Eu2O2(SO4) (C2/c): calculated and measured properties

Debye temperature. Measurements give 360 K (powder, calorimetric, common value for Y, La and Eu compounds, +/-50 K, heat-pulse calorimetry). Calculations give 393 K with HSE06, 365 K with PBE+D3, 362 K with AM05, 413 K with r2SCAN0, 401 K with r2SCAN+rVV10, 394 K with PBE0, 317 K with RPBE, 363 K with revPBE+D3, 397 K with LDA, 383 K with B3LYP, 346 K with PBE, 336 K with BLYP, 390 K with r2SCAN and 373 K with PBEsol.

Volume. In the lab it is 12.36 Å³/atom (diffraction). Calculations give 12.38 Å³/atom with AM05, 13.27 Å³/atom with revPBE, 12.43 Å³/atom with vdW-DF3-opt2, 13.32 Å³/atom with BLYP, 13.43 Å³/atom with RPBE, 12.41 Å³/atom with PBE0, 12.04 Å³/atom with HSEsol, 12.44 Å³/atom with r2SCAN, 12.75 Å³/atom with LAK, 12.62 Å³/atom with optB88-vdW, 12.23 Å³/atom with PBEsol, 12.86 Å³/atom with PBE, 11.76 Å³/atom with LDA and 12.42 Å³/atom with HSE06.